Calculated properties

Task: estimate the PBE result for BiYBr6 [Fdd2].
Answer: V/N 40.9 A^3/atom

Task: estimate the r2SCAN result for B9O [Cmcm].
Answer: crystal density 2.57 g/cm^3, energy relative to the most stable decomposition products 13 meV/atom and cohesive energy of the solid 6.34 eV/atom

Task: estimate the r2SCAN result for W2BaNaO6 [P4/mmm].
Answer: bulk modulus K 215 GPa

Task: estimate the HSE06 result for Ca3C3S [Cm].
Answer: theoretical energy gap 1.63 eV

Task: estimate the r2SCAN result for VRe6B3 [P63mc].
Answer: shear modulus 168 GPa and E 438 GPa

Task: estimate the r2SCANh result for CsLuO2 [R-3m].
Answer: theoretical direct gap E_g^dir 3.89 eV and crystal density 8.01 g/cm^3
Experimentally, CsLuO2 (phase not stated) has a density of 7.8 g/cm³.

Q: What does r2SCAN give for Tl2SiF6 [Fm-3m]?
A: The crystal density is 6.08 g/cm^3, the energy relative to the most stable decomposition products is -53 meV/atom and the cohesive energy of the solid is 4.44 eV/atom.
In experiments on it, the density is 5.72 g/cm³.

Q: What does r2SCAN give for inverse spinel In2MgS4 [Imma]?
A: The V/N is 22.2 A^3/atom.
In the lab, In2MgS4 (Fd-3m) shows a volume of 21.80 Å³/atom (diffraction).

Q: What does PBE give for Ca2PN3 [Cmc21]?
A: The V/N is 14.0 A^3/atom.

Q: What does r2SCAN give for Rh2CrTe4 [C2/m]?
A: The crystal density is 7.80 g/cm^3, the energy relative to the most stable decomposition products is 12 meV/atom, the cohesive energy of the solid is 3.78 eV/atom and the N(E_F) is 0.33 per eV per atom.

Q: What does r2SCAN give for InCuSe2 [P41212]?
A: The V/N is 25.9 A^3/atom.
In the lab, InCuSe2 (I-42d) shows a volume of 24.24 Å³/atom (diffraction).

Q: What does r2SCAN+rVV10 give for Ca2Cl3 [P63mc]?
A: The V/N is 24.3 A^3/atom.